With QSGW, we obtain for rhombohedral SbI3 (R-3) (on the r2SCAN+rVV10 structure) a computed minimum direct band gap of 3.29 eV. Measurements on SbI3 (R-3) find a band gap of 2.3 eV. With B3LYP, we obtain for szomolnokite (FeSO4·H2O) a ΔH_f of -1.38 eV per atom. Experiment gives FeSO4·H2O (C2/c) a formation enthalpy of -297.3 kcal/mol for FeSO4(H2O) (szomolnokite). Calculations on YbCl2 (Pbca) with revTPSS yield a cell volume per atom of 24.6 Å^3/atom. Measurements on it find a volume of 25.61 Å³/atom (diffraction). With optB88-vdW, we obtain for SnGeS3 (P21/c, No. 14) an a-axis lattice constant of 7.319 angstrom, a length of lattice vector b of 10.204 angstrom, a c of 6.934 angstrom and a crystallographic angle β of 105.17 °. Experimentally, SnGeS3 (P21/c) has b = 10.22, c = 6.873 Å (on the paper's own axes). Calculations on tetragonal Heusler Rh2FeSn with PBE+D3 yield a net spin moment of 0.96 Bohr magnetons per atom. When Rh2FeSn (I4/mmm) is measured, the saturation moment per atom is 0.925 μB. With MS2, we obtain for Cr2GaC (P63/mmc, No. 194) a Cr spin magnetic moment m_s of 1.70 μB. Calculations on kesterite Cu2ZnGeS4 (I-4, No. 82) with OFR2 yield an a-axis lattice constant of 5.280 angstrom and a c of 10.488 angstrom. Experiment gives it a = 5.342, c = 10.51 Å (X-ray diffraction). Calculations on LiGaO2 (Pna21, No. 33) with RPBE (remark: of the electrons alone, at long wavelengths) yield an optical index n of 1.81 and a birefringence of 0.0390. Experimentally, LiGaO2 (Pna21) has a refractive index of 1.7617 (single crystal, at 620 nm, greatest principal value). Calculations on cubic BaF2 with vdW-DF2 yield an a-axis lattice constant of 6.323 angstrom. As measured, it has a = 6.19 Å. Calculations on CsCl-type LuPd with PBEsol yield a ΔH_f of -0.91 eV per atom. With PBE0, we obtain for TiOBr (Pmmn, No. 59) (remark: in its own antiferromagnetic order) a net spin moment of 0.00 Bohr magnetons per atom. With revPBE, we obtain for wulfenite (PbMoO4) (I41/a) an a-axis lattice constant of 5.561 angstrom and a c of 12.538 angstrom. Measurements on it find a = 5.42, c = 12.1 Å (wulfenite). Calculations on InF3 (R-3c, No. 167) with MACE-MPA-0 (a learned potential that was trained on PBE), at its own relaxed structure and not DFT's yield a cell volume per atom of 16.3 Å^3/atom. Experiment gives it a volume of 15.19 Å³/atom (diffraction). Calculations on rock-salt AgF (Fm-3m) with PBE0 yield a TO phonon frequency at Γ of 161 1/cm. Measurements on it find a zone-centre TO phonon of 5.1 THz (NaCl structure). Calculations on C15 HfV2 (Fd-3m) with SCAN yield a ΔH_f of 0.03 eV per atom. Calculations on NaAlGe (P4/nmm, No. 129) with AM05 yield a ΔH_f of -0.16 eV per atom. Calculations on chalcopyrite ZnGeP2 (I-42d) with revPBE+D3 yield an optical permittivity ε_opt of 11.5. When it is measured, the electronic permittivity is 10.07 (chalcopyrite). Calculations on wurtzite ZnS (P63mc, No. 186) with HSEsol yield a static dielectric constant ε_0 of 8.0. In experiments on ZnS (phase not stated), the static permittivity is 8.3 (300 K). With PBE+D3, we obtain for tetragonal Na3PS4 a NAC-corrected ω_max at Γ of 550 1/cm. With B3LYP, we obtain for Ba6Al4(B6O13)(B6O14)(BO3)2 (P-1, No. 2) a cell volume per atom of 13.0 Å^3/atom. As measured, it has a volume of 12.44 Å³/atom (290 K, diffraction). Calculations on CoB (Pnma) with r²SCAN yield a ΔH_f of -0.28 eV per atom. With PET-MAD (a learned potential that was trained on r2SCAN), at its own relaxed structure and not DFT's, we obtain for zinc-blende BP a ΔH_f of -0.50 eV per atom. In experiments on BP (F-43m), the formation enthalpy is -115.5 kJ/mol (cubic, 298 K). Calculations on cubic BaSnO3 (Pm-3m) with PBE+D3 (remark: of the electrons alone, at long wavelengths) yield an optical index n of 2.24 and a birefringence of 0.000. In the lab, it shows a refractive index of 2.07. Calculations on rock-salt RbBr (Fm-3m) with BEEF-vdW yield a ΔH_f of -1.85 eV per atom. When RbBr (Fm-3m) is measured, the formation enthalpy is -2.045 eV/atom (cubic, 298 K). With PBE, we obtain for AuCl3 (P21/c, No. 14) (remark: it relaxed far from the starting structure) a computed band-gap energy of 1.41 eV. With BLYP, we obtain for BN (F-43m) an isotropic shear modulus of 374 GPa, an isotropic Young's modulus of 830 GPa, an isotropic transverse contraction ratio of 0.111, a stiffness matrix element C11 of 769 GPa, a stiffness matrix element C12 of 148 GPa and a stiffness matrix element C13 of 148 GPa. Experimentally, it has a shear modulus of 405 GPa (cubic, polycrystal, 298 K), a Young's modulus of 850 GPa (cubic, polycrystal, bulk, 100 nm indent depth, nanoindentation), a Poisson's ratio of 0.12 (cubic), a C11 of 820 GPa and a C12 of 190 GPa (cubic (c-BN)). Calculations on PrNi5 (P6/mmm, No. 191) with vdW-DF2 yield a v_L of 4.76 km/s, a transverse sound velocity v_t of 2.45 km/s and a Debye temperature (Θ_D) of 326 K. As measured, it has a Debye temperature of 230 K (hexagonal). Calculations on EuPd2Si2 (I4/mmm) with r²SCAN yield a ΔH_f of -0.85 eV per atom. Calculations on PbCl2-type BaBr2 (geometry optimized at the r²SCAN+rVV10 level) with RPA yield a ΔH_f of -2.57 eV per atom. When it is measured, the formation enthalpy is -757.2 kJ/mol (quoted from a thermochemical compilation). With PET-OMat (a learned potential that was trained on PBE), at its own relaxed structure and not DFT's, we obtain for cubic BaTiO3 (Pm-3m, No. 221) a ΔH_f of -3.06 eV per atom. When BaTiO3 (P4mm) is measured, the formation enthalpy is -1659.8 kJ/mol, or -3.4405 eV/atom (298 K). With PBE0, we obtain for rutile CrO2 (P42/mnm) a computed band-gap energy of 0.00 eV. Calculations on monoclinic Ga2Se3 with r2SCAN-L yield a cell volume per atom of 25.4 Å^3/atom. As measured, Ga2Se3 (Cc) has a volume of 24.56 Å³/atom (diffraction).